formula & symmetry & expt. & functional & result \\
\hline
CuScZr₂ & I4/mmm, no. 139 & - & r2SCAN meta-GGA & interband ε2 (0.5 eV) 80; interband ε2 (0.75 eV) 61; interband ε2 (1 eV) 54; interband ε2 (1.25 eV) 42; interband ε2 (1.5 eV) 27; interband ε2 (2 eV) 17 \\
Ag₃Au₈Sr₃ & Immm, no. 71 & - & r2SCAN meta-GGA & states at the Fermi level per eV per atom of its element (Sr 4d) 0.31; states at the Fermi level per eV per atom of its element (Ag 4d) 0.038; states at the Fermi level per eV per atom of its element (Au 5d) 0.050 \\
Nb₆Ta₅W & Immm, no. 71 & - & r2SCAN meta-GGA & mean Bader basin volume (Ta) 18.6 Å³; mean Bader basin volume (Nb) 16.7 Å³; mean Bader basin volume (W) 20.9 Å³ \\
F₅H₆N₂Sb & Pnma, no. 62 & - & r²SCAN+rVV10 & quadrupole coupling size (N) 4.21 MHz; highest NQR line (N) 3.30 MHz \\
Cl₇K₃Pa & Cm, no. 8 & - & r²SCAN+rVV10 & energy above hull 28 meV/atom; cohesive energy 4.01 eV/atom; density 2.92 g/cm³; formation energy with spin-orbit coupling -2.302 eV/atom \\
β-BrNZr & - & - & r²SCAN+rVV10 & quadrupole coupling size (N) 0.417 MHz; highest NQR line (N) 0.312 MHz; field gradient Vzz (Br) 7.67 ×10²¹ V/m²; field gradient's asymmetry (Br) 0.00; quadrupole coupling size (Br) 57.2 MHz; highest NQR line (Br) 28.6 MHz \\
LaY8 & Fmm2 & - & r2SCAN meta-GGA & site moments (La) -0.07 μB \\
O₁₁PbTa₂V₂ & R3̄m, no. 166 & O11PbTa2V2 (Cm): band gap 2.24 eV (powder, UV-vis diffuse reflectance) & HSE06 hybrid DFT & theoretical least direct gap 4.14 eV; theoretical band gap with spin-orbit coupling 4.03 eV; theoretical least direct gap with spin-orbit coupling 4.03 eV \\